DFT (r2SCAN) gives Nb₂V₃Ge [#194] a V/N of 15.0 Å³/atom.
DFT (r2SCAN) predicts that NaZrSe₂ [#141] has a V/N of 21.7 Å³/atom.
r²SCANh predicts that chalcopyrite BeSiN2 [I-42d] has a V/N of 8.3 Å³/atom. When BeSiN2 (Pna21) is measured, the volume is 8.36 Å³/atom (diffraction).
hybrid DFT (HSE06) predicts that BaGe₂O₅ [#55] has a V/N of 12.6 Å³/atom.
DFT (r2SCAN) predicts that RbAsP₂O₇ [#5] has a V/N of 16.4 Å³/atom.
r²SCAN+rVV10 gives Ag3AuIn2Ga2Te8 [P-4] a V/N of 31.6 Å³/atom.
DFT (r2SCAN) predicts that Cs₄Mg₃Cl₂F₈ [#64] has a V/N of 20.6 Å³/atom.
DFT (r2SCAN) gives MgAuZn [#129] a V/N of 17.7 Å³/atom.
DFT (r2SCAN) predicts that YTc2 [Pnma] has a V/N of 18.5 Å³/atom. When YTc2 (P63/mmc) is measured, the volume is 18.43 Å³/atom (diffraction).
DFT (r2SCAN) gives Sc4SbTe3 [Pm-3m] a V/N of 25.4 Å³/atom.
r²SCAN+rVV10 gives Ru₂TiSn [#139] a V/N of 15.2 Å³/atom.
r²SCAN+U gives K₂GaVO₄ [#61] a V/N of 15.6 Å³/atom.
vdW-DF-cx gives Re₂AlSi₂ [#139] a V/N of 13.4 Å³/atom.
DFT (r2SCAN) predicts that LuScAl2O6 [P21/m] has a V/N of 9.6 Å³/atom.
r²SCAN+rVV10 predicts that Ga₃AlSb₂As₂ [#115] has a V/N of 25.4 Å³/atom.
DFT (r2SCAN) predicts that Pd₃Te₂ [#155] (spin polarisation off) has a V/N of 21.5 Å³/atom.
DFT (r2SCAN) predicts that TiRuIrAl [#216] has a V/N of 13.9 Å³/atom.
DFT (r2SCAN) predicts that D022 TaPt3 [I4/mmm] has a V/N of 15.6 Å³/atom. Measurements on TaPt3 (Pmmn) find a volume of 15.39 Å³/atom (diffraction).
DFT (r2SCAN) gives Li₆Ca₂SnS₆ [#148] a V/N of 18.9 Å³/atom.
r²SCAN+rVV10 predicts that GeVO4F [P21/m] has a V/N of 12.2 Å³/atom.
HSEsol gives RbNaAl₂Te₄ [#124] a V/N of 30.5 Å³/atom.
DFT (r2SCAN) predicts that Ta₂CN [#187] has a V/N of 11.1 Å³/atom.
DFT (r2SCAN) gives Fe₆Ge₁₆Si₃ [#166] a V/N of 18.7 Å³/atom.
DFT (r2SCAN) gives Sr2RhVO6 [I4/m] a V/N of 11.6 Å³/atom.